DFT results

Q: What does HSE06 hybrid DFT give for paraelectric BaAl$_{2}$O$_{4}$ (+2.4% biaxial strain in the (0001) plane)?
A: The computed direct band gap is 5.526 eV, the E$_{strain}$ is 9.390 meV per atom and the average in-plane normal stress (+ tensile, − compressive) is 4.308 GPa.
Measurements on BaAl2O4 (P63) find an optical gap of 6.5 eV (roughly, at 10 K, by ultraviolet excitation spectroscopy, on a powder).

Q: What does HSE06+D3(BJ) give for Hf$_{2}$TaS$_{5}$Te (Cm) (remark: doubtful: it includes the strain energy of another functional's geometry)?
A: The formation energy from the elements is -1.5 eV/atom.

Q: What does PET-MAD-S 1.6 (machine-learned potential) give for Ga$_{5}$N$_{2}$PAs$_{2}$ (Imm2)?
A: The mean atomic volume is 17 A^3/atom.

Q: What does r2SCAN+D3(BJ) give for vanadium niobium oxide (VNbO$_{5}$) (P4/nmm) (+0.75% uniaxial strain along [100])?
A: The mean atomic volume is 13 A^3/atom.

Q: What does WC give for Ag$_{2}$Ni intermetallic (P$\bar{3}$m1) (on the lattice of Pt2Ni)?
A: The computed band gap is 0.0 eV.

Task: estimate the r2SCAN meta-GGA result for ordered IrCoSi$_{0.75}$Ge$_{0.25}$ (Pm).
Answer: average distance from the Ir site to its 13 nearest neighbors 2.669 Å

Task: estimate the DFT (PBEsol) result for Mg$_{2}$GeO$_{4}$ (I$\bar{4}$2d) (on the lattice of Mg2SiO4).
Answer: softest optical mode frequency at q = 0 (negative if unstable) 95.25 cm⁻¹, average electronic part of the relative permittivity 3.159, orientationally averaged refractive index in the long-wavelength limit 1.778 and optical anisotropy Δn (n$_{e}$ − n$_{o}$) -0.054
As measured, unstrained Mg2GeO4 (spinel, Fd-3m) has a refractive index of 1.768 (at 589 nm).

Task: estimate the r2SCAN+rVV10 result for copper cadmium tin oxide (Cu$_{2}$CdSnO$_{4}$) (C2).
Answer: computed band gap 0.0 eV